r2SCAN gives Zn3Hg3Se2S4 (Cm) a conduction-band effective mass of 0.09 m₀.
vdW-DF-C09 predicts that Cs2ZnSnTe4 (I-42m) has a harmonic average of the effective mass of holes over crystal directions of 0.455 m₀.
rVV10 predicts that HfPt3S8 (P-3m1) (+3% biaxial strain in the (0001) plane, other dimensions held) has a min. optical phonon freq. at Γ (imag. as negative) of 17.57 cm-1.
HSE06 predicts that TaTi2Mo5 (I4/mmm) has a min. optical phonon freq. at Γ (imag. as negative) of 121.9 cm-1.
PET-MAD-S 1.6 (machine-learned potential) predicts that AgAl3P2Te2 (P-4m2) has a min. optical phonon freq. at Γ (imag. as negative) of 33.09 cm-1, an isotropic average of the lattice thermal conductivity tensor at room temperature of 3.325 W/(m K), a κ_L perpendicular to c at room temperature of 4.501 W/(m K), a lattice thermal conductivity parallel to c (300 K) of 0.971 W/(m K) and an isotopically pure lattice thermal conductivity κ_pure at room temperature, averaged over x, y and z of 3.347 W/(m K).
PET-MAD-S 1.6 (machine-learned potential) gives BaCuIn (P-6m2) a bulk elastic modulus of 37 GPa.
PET-OMAD-S (machine-learned potential) gives B2 AlRu (Pm-3m) a ν (Hill average) of 0.292, a longitudinal wave velocity of the polycrystalline aggregate of 6.453 km s⁻¹, an isotropic aggregate V_S of 3.499 km s⁻¹ and a Θ_D (elastic) of 492.4 K. Measurements on it find a Poisson's ratio of 0.28 (polycrystal, experimental column of Table 8).
PET-MAD-S 1.6 (machine-learned potential) predicts that In7As2Sb5 (R3m) (-1.5% axial strain in the [11-20] direction) has a min. optical phonon freq. at Γ (imag. as negative) of 20.98 cm-1.
MS-PBEl gives Ga3PAsSb (Imm2) an E_f of -0.25 eV per atom.
LDA predicts that Zr8CuRuRh2 (I4/mmm) has a density of states within about 0.4 eV of the Fermi energy of 0.761 states/eV per atom.
r2SCAN0 gives Ga2AlP2N (I-4m2) a calculated band-gap energy of 2.43 eV.
SOGGA11 predicts that RhZr (Pm-3m) has a calculated band-gap energy of 0.00 eV. When RhZr (phase not stated) is measured, the band gap is 0 eV (a metal, no gap).
PBEsol gives Al2AsP (C222) a V/N of 21.6 Å3/atom.
r2SCAN+D3(BJ) gives Rb2Ag2SeTe (P-6m2) (remark: doubtful: it includes the strain energy of another functional's geometry) an E_f of -0.76 eV per atom.
vdW-DF predicts that RbCdP (P63/mmc) (remark: without LO-TO splitting) has a highest optical phonon frequency at Γ of 238 cm-1.
r2SCAN+D3(BJ) gives Mg2SnSiN4 (I-42m) (remark: without LO-TO splitting) a highest optical phonon frequency at Γ of 791 cm-1.
SevenNet-l3i5 (machine-learned potential) gives Hf3Nb5Ru4 (I4/mmm) (uniaxially strained by +2% along [001], zero transverse strain) a min. optical phonon freq. at Γ (imag. as negative) of -52.40 cm-1.
r2SCAN predicts that beryllium peroxide (Pa-3) has a conduction-band effective mass of 1.74 m₀.
GW (G0W0 from HSE06) gives K2SrMgP2 (P-4m2) (same cell size and shape as K2CaMgP2) a calculated band-gap energy of 2.44 eV.
HISS+SOC predicts that chalcopyrite MgSnAs2 has a V/N of 27.3 Å3/atom.
TM predicts that NiIn2 (I4/mcm) has a V/N of 17.9 Å3/atom.
GLLB-SC predicts that ZrSnPtS6 (P3m1) (+0.75% shear strain between [11-20] and [1-100]) has a calculated band-gap energy of 1.39 eV.
r2SCAN gives AuCuZn (P3m1) an E_f of -0.10 eV per atom.
PET-OMAD-S (machine-learned potential) predicts that LaPt2Si (R-3m) has a bulk elastic modulus of 121 GPa.
PET-MAD-S 1.6 (machine-learned potential) predicts that RbAlS2 (C2/c) has an isotropic shear modulus μ (Hill approximation) of 9.46 GPa, an aggregate Young's modulus Y (VRH) of 24.11 GPa, a ν (Hill average) of 0.274, a longitudinal wave velocity of the polycrystalline aggregate of 3.447 km s⁻¹, an isotropic aggregate V_S of 1.922 km s⁻¹ and a Θ_D (elastic) of 208.3 K.
r2SCAN+D3(BJ)-ATM gives AgCuZn2 (I4/mmm) a resistivity–mean free path product in the basal plane of 7.646 10⁻¹⁶ Ω m² and an out-of-plane (c-axis) ρλ product of 7.458 10⁻¹⁶ Ω m².
PBEsol predicts that Cs2AuAlH6 (Cm) has a crystal density of 4.222 g cm⁻³, a mean nearest-neighbor separation of 1.900 Å, a lattice constant a of 8.805 Å, a lattice parameter b of 8.966 Å, a cell parameter along the c axis of 6.193 Å and a ∠(a, c) of the conventional cell of 127.1 degrees.
MACE-MPA-0 (machine-learned potential) gives PtNiSi (P4/nmm) a V/N of 12.9 Å3/atom.
r2SCAN predicts that In2Ga2PAs3 (R3m) (under biaxial strain of +3% in the (10-10) plane, other dimensions fixed) has a min. optical phonon freq. at Γ (imag. as negative) of 41.32 cm-1.
PBEsol predicts that LaIrPoO6 (P312) has a bulk elastic modulus of 130 GPa.
AM05 gives HfZrCr2Mo2 (Imm2) a density of states within about 0.4 eV of the Fermi energy of 0.722 states/eV per atom.
optB88-vdW predicts that LaIrSb (P63/mmc) (on the lattice of LaNiSb) has a density of states within about 0.2 eV of the Fermi energy of 0.970 states/eV per atom.